Calculated properties

## Na7Cu2F11 (space group P-1)
DFT (r2SCAN) results
total magnetic moment per atom: 0.00 Bohr magnetons per atom

## HgIn2Te4 (space group I-42m)
hybrid DFT (HSE06) results
theoretical E_gap: 1.18 eV
lab value: band gap = 0.9 eV (defect stannite, single crystal, 300 K, direct, E perpendicular to c, electroreflectance)

## VF3 (space group I4132)
r2SCAN+U results
maximum magnetic moment on an individual atom: 1.56 μ_B
J_s: 0.30 T
ferromagnetic stabilization energy relative to the lowest competing magnetic order: 1 meV per magnetic atom

## RbNdO2 (space group R-3m)
hybrid DFT (HSE06) results
remark: 4f levels left out
theoretical E_gap: 4.84 eV

## TlAgTe (space group R-3m)
r2SCAN+rVV10 results
formation energy per atom: -0.17 eV per atom
lab value: TlAgTe (Pnma): formation enthalpy = -63.59 kJ/mol (298 K, EMF)

## Ti2GeO6 (space group C2)
hybrid DFT (HSE06) results
theoretical E_gap: 4.89 eV

## La3Mn2As2F7 (space group Imm2)
DFT (PBE) results
volumetric mass density: 5.21 g cm⁻³
energy above the lowest-energy combination of other phases: 92 meV per atom
cohesive energy per atom: 5.33 eV per atom

## Cu4WSe5 (space group I-4)
hybrid DFT (HSE06) results
theoretical E_gap: 1.89 eV

## Rb2MgMnF6 (space group Fm-3m)
hybrid DFT (HSE06) results
theoretical lowest direct bandgap: 6.08 eV

## BaNi5Sb3 (space group Cmcm)
DFT (r2SCAN) results
formation energy per atom: -0.38 eV per atom

## Cs2Sc2Sn3O10 (space group C2/m)
DFT (r2SCAN) results
compression modulus: 104 GPa

## ReAlGe (space group I4mm)
DFT (r2SCAN) results
volumetric mass density: 11.13 g cm⁻³
energy above the lowest-energy combination of other phases: -23 meV per atom
cohesive energy per atom: 5.27 eV per atom

## Na2NiTiO4 (space group P2/c)
r2SCAN+U results
volumetric mass density: 4.30 g cm⁻³
energy above the lowest-energy combination of other phases: -6 meV per atom
lab value: Na2NiTiO4 (NaFeO2 type, R-3m): density = 4.29 g/cm³ (X-ray density)

## RbAuBr4 (space group C2/c)
DFT (PBE) results
volumetric mass density: 4.42 g cm⁻³
energy above the lowest-energy combination of other phases: -41 meV per atom
cohesive energy per atom: 2.33 eV per atom
lab value: RbAuBr4 (phase not stated): density = 4.92 g/cm³ (pycnometry)

## perovskite CaTiO3 (space group Pnma)
DFT (r2SCAN) results
volumetric mass density: 4.05 g cm⁻³
cohesive energy per atom: 6.51 eV per atom
lab value: density = 3.98 g/cm³ (perovskite)

## LiTbMgHg4 (space group P4/nmm)
DFT (r2SCAN) results
volume: 21.3 Å³/atom

## mohite (Cu2SnS3)
DFT (r2SCAN) results
remark: the crystal is unstable
energy liberated on incorporation of O2: 5.89 eV per molecule

## NiF3 (space group R-3)
r2SCAN+U results
volumetric mass density: 4.48 g cm⁻³
energy above the lowest-energy combination of other phases: -97 meV per atom

## ZnSi(OH)6 (space group P1)
r2SCAN+rVV10 results
volumetric mass density: 3.44 g cm⁻³
cohesive energy per atom: 4.24 eV per atom

## 2H-ZnS
DFT (r2SCAN) results
volumetric mass density: 4.13 g cm⁻³
energy above the lowest-energy combination of other phases: -598 meV per atom
lab value: density = 4.089 g/cm³ (wurtzite 2H, X-ray density)

## WO3 (space group P4mm)
r2SCAN+rVV10 results
theoretical E_gap: 0.97 eV
lab value: WO3 (P21/c): band gap = 2.7 eV

## Ba2SeI2 (space group R-3m)
r2SCAN+rVV10 results
formation energy per atom: -2.13 eV per atom

## CeCr3Re4O12 (space group Im-3)
r2SCAN+U results
remark: the magnetic order is undecided
maximum magnetic moment on an individual atom: 3.10 μ_B
J_s: 0.25 T
absolute spin polarisation at the Fermi level: 1 %
ferromagnetic stabilization energy relative to the lowest competing magnetic order: -87.3 meV per magnetic atom

## TlCu3Se2 (space group P-3m1)
AFQMC on cohesion (against r2SCAN) results
change in cohesive energy on going from DFT to auxiliary-field QMC: -0.06 eV per atom

## V2O5 (space group Fdd2)
DFT (r2SCAN) results
volumetric mass density: 2.25 g cm⁻³
energy above the lowest-energy combination of other phases: 50 meV per atom
cohesive energy per atom: 5.79 eV per atom
lab value: V2O5 (Pmmn): density = 3.357 g/cm³, cohesive energy = 5.68 eV per atom (atomization enthalpy at 298 K, from measured heats, thermochemical cycle)

## Bi2InGaO6 (space group Pm)
r2SCAN+rVV10 results
formation energy per atom: -1.64 eV per atom

## CsLiZnS2 (space group I-4m2)
GW (G0W0@r2SCAN) results
theoretical E_gap: 4.54 eV

## BaCrF4 (space group I4/mcm)
DFT (PBE) results
total magnetic moment per atom: 0.00 Bohr magnetons per atom

## Rb2TlLu2F9 (space group P-3m1)
hybrid DFT (HSE06) results
theoretical E_gap: 5.31 eV

## Rb2CuTaS4 (space group Fddd)
hybrid DFT (HSE06) results
theoretical lowest direct bandgap: 3.60 eV

## K2Pd3Te4 (space group Fmmm)
LAK results
theoretical minimum direct gap minus fundamental gap with the LAK functional: 0.29 eV

## PbFCl-type LaSF
DFT (PBE) results
compression modulus: 91 GPa